{"formula": "Pt4ZrSe10", "sg": "P-3m1", "xc": "PBE+D3(BJ)", "calculated bandgap [eV]": 0.0}
{"formula": "tetragonal CdIn2Se4", "sg": "P-42m", "case": "(001) biaxial strain, ε∥ = +1%, ε⊥ = 0", "experiment": "unstrained CdIn2Se4 (α, P-42m): electron mass 0.15 m_e (300 K, thermoelectric power)", "xc": "DFT-PBEsol", "electron band mass [mₑ]": 0.11}
{"formula": "wurtzite GaN", "sg": "P63mc", "experiment": "band gap 3.39 eV (2H, direct)", "xc": "GW (G₀W₀@LDA)", "calculated bandgap [eV]": 2.9}
{"formula": "tetragonal Pb2HfSnO6", "sg": "P4/mmm", "case": "under 15 GPa pressure", "xc": "revTPSS", "cell volume per atom [Å^3/atom]": 13}
{"formula": "orthorhombic NiCuSn8", "sg": "C222", "xc": "SevenNet-l3i5 (machine-learned potential)", "remark": "without LO-TO splitting", "highest phonon wavenumber at q = 0 (without LO–TO splitting) [cm⁻¹]": 134}
{"formula": "orthorhombic NaCdSb", "sg": "Pnma", "case": "under biaxial strain of +0.8% in the (001) plane", "xc": "DFT-PBEsol", "remark": "without LO-TO splitting", "highest phonon wavenumber at q = 0 (without LO–TO splitting) [cm⁻¹]": 154}
{"formula": "monoclinic CoMoGe2", "sg": "P21", "xc": "DFT-PBEsol", "density of electronic states g(E) within roughly 0.2 eV on either side of the Fermi level [states/eV per atom]": 0.851}
{"formula": "monoclinic MnSbS2Br", "sg": "C2/m", "case": "NSP calculation", "experiment": "MnSbS2Br (C2/m): volume 23.38 Å³/atom (diffraction)", "xc": "DFT-PBEsol", "cell volume per atom [Å^3/atom]": 19}
{"formula": "Ba2FeNbO6", "sg": "P4/mmm", "case": "started as Amm2", "xc": "DFT-HSE06", "maximum atom-resolved spin moment [μ_B]": 4.236}
{"formula": "rhombohedral BePbSTe", "sg": "R3m", "xc": "LDA (VWN)", "mean Fermi velocity ⟨vF⟩ [10⁵ m/s]": 11.26}
{"formula": "trigonal GaAl3B2N6", "sg": "P3m1", "case": "under 8 GPa pressure", "xc": "DFT-PBEsol", "cell volume per atom [Å^3/atom]": 9}
{"formula": "monoclinic CuCo2InO4", "sg": "C2/m", "case": "(001) biaxial strain, ε∥ = +2%, ε⊥ = 0", "xc": "DFT-PBEsol", "average nearest-neighbor distance [angstrom]": 1.965, "minimum first-shell distance around Cu [angstrom]": 2.118, "longest Cu–X distance (X = first-shell neighbor) [angstrom]": 2.118}